When TaMnSi4 in No. 12 is calculated with PET-OMat-S (machine-learned potential) (remark: without LO-TO splitting), the highest phonon wavenumber at q = 0 (without LO–TO splitting) is 428 cm⁻¹.

When the SnHfS3(0 1 0) surface in No. 62 (t_film = 7.4 Å) is calculated with PBEsol, the calculated smallest valence-to-conduction band gap at the same k-point is 1.608 eV.

When the (100) surface of TiNiGe2 in Pmn21 (5.8 Å film) is calculated with PBEsol, the mean NN distance is 2.477 Å, the film thickness measured between the outermost atomic centers is 4.312 Å and the smallest interatomic separation is 2.343 Å.

We ran r²SCAN on the SnSi3(1 0 0) surface in No. 10 (hydrogen-terminated film, 11.4 Å thick) and found that its centre-to-centre vertical distance between the film's highest and lowest atoms other than hydrogen is 10.48 Å and its minimum interatomic distance excluding H atoms is 2.321 Å.

When the γ-TaNO(1 0 0) surface (t_film = 12.4 Å) is calculated with PBEsol, the surface energy is 1.04 J/m².

When a neutral Ag vacancy in AgHgAsS3 in Cc (36-atom cell) is calculated with r²SCAN, the calculated maximum gap around the Fermi energy is 1.239 eV and the calculated HOMO-LUMO gap is 0.174 eV. Experimentally, undoped AgHgAsS3 (Cc) has a band gap of 1.9 eV (powder).

We ran PBEsol on the Va_N^{×} defect (next to 6 Sc) in Sc2InN3 in No. 164 (24-atom supercell) and found that its avg. 1NN radial relaxation around the defect (+ outward, − inward) is 0.064 Å and its greatest distance moved by any host atom is 0.064 Å.

When W7Mo in P-4m2 is calculated with r²SCAN, the DOS within ~0.4 eV of E_F is 0.400 states/eV per atom.

When the (010) surface of NbW in Cmme (4.6 Å film) is calculated with PBE, the workfunction is 4.51 eV.

When the As_Se defect in 2H-tungsten(IV) selenide (+4.5% (0001) epitaxial strain, dopant fraction 1/16) is calculated with PBE (remark: doubtful: it includes the strain energy of another functional's geometry), the substitution energy E_sub is 1.48 eV.

We ran PBEsol on CoTaNbO6 in Cm and found that its mean atomic volume is 12.0 A^3/atom.

We ran HSE03 on the Pb3STe2(10-10) surface in No. 164 (t_film = 15.6 Å) and found that its ionization potential is 4.85 eV.

When the Ga2AlAs3(11-20) surface in No. 156 (t_film = 6.0 Å) is calculated with LDA, the CBM depth below vacuum is 4.97 eV.

When rock-salt hafnium(IV) carbide in No. 225 is calculated with PBE, the DOS within ~0.4 eV of E_F is 0.146 states/eV per atom.

When a (0 0 1)-oriented surface of vanadium(IV) oxide(R) (t_film = 5.7 Å) is calculated with PBE, the surface energy is 0.98 J/m².

When the InGaAlN3(0 0 1) surface in No. 4 (t_film = 4.9 Å) is calculated with PET-OMAD-S+D3(BJ) (machine-learned potential), the surface energy is 2.43 J/m².

We ran PBE on Zn4Sn3GeO12 in No. 8 and found that its calculated E_gap is 1.54 eV.

We ran PBEsol on Y2Ni2Al in Immm and found that its DOS within ~0.2 eV of E_F is 0.737 states/eV per atom.

When a sheet of SnSe2 (under +0.5% of biaxial strain in its plane) is calculated with PBE, the calculated maximum gap around the Fermi energy is 0.823 eV and the calculated HOMO-LUMO gap is 0.823 eV.

When the (100) surface of Hf5C2N3 in R-3m (8.4 Å film) is calculated with PBE, the DOS within ~0.2 eV of E_F is 0.454 states/eV per atom.

We ran LDA on YB4 in P4/mbm and found that its lattice parameter a is 7.016 Å, its cell parameter along the c axis is 3.962 Å, its ρ is 4.501 g/cm3, its mean NN distance is 1.878 Å and its smallest interatomic separation is 1.610 Å. As measured, it has a = 7.11, c = 4.02 Å (diffraction) and a density of 4.36 g/cm³ (tetragonal, theoretical (X-ray) density).

We ran PBEsol on the (010) surface of Pb6SSe2Te3 in C2/m (6.6 Å film) and found that its workfunction is 4.43 eV.

When the Bi_Sn defect in TiSnS2Te2 in No. 156 (1 out of 4) is calculated with optB88-vdW (remark: doubtful: it includes the strain energy of another functional's geometry), the substitution energy E_sub is 0.36 eV.

When Zn4Te3S in P-43m is calculated with PBEsol, the mean atomic volume is 25.6 A^3/atom.